Calculated properties

Measurements on CoFe2Si (Fm-3m) find a saturation moment per atom of 1.3 μB (polycrystal, 1.8 K, SQUID saturation magnetization). Within r2SCAN meta-GGA, CoFe₂Si (No. 225) is found to have a magnetization M of 1.6 Bohr magnetons per atom.

Within SOGGA11, CrRhAs (No. 189) (ferromagnetic alignment) is found to have a magnetization M of 1.2 Bohr magnetons per atom.

Experiment gives MnCo2Sn (Fm-3m) a saturation moment per atom of 1.27 μB (saturation magnetisation). Within r2SCAN meta-GGA, L21 MnCo₂Sn is found to have a magnetization M of 1.3 Bohr magnetons per atom.

MnRu₃Al₂ (No. 123) was studied in DFT (PBEsol) (remark: not the ground state), where its magnetization M equals 0.4 Bohr magnetons per atom.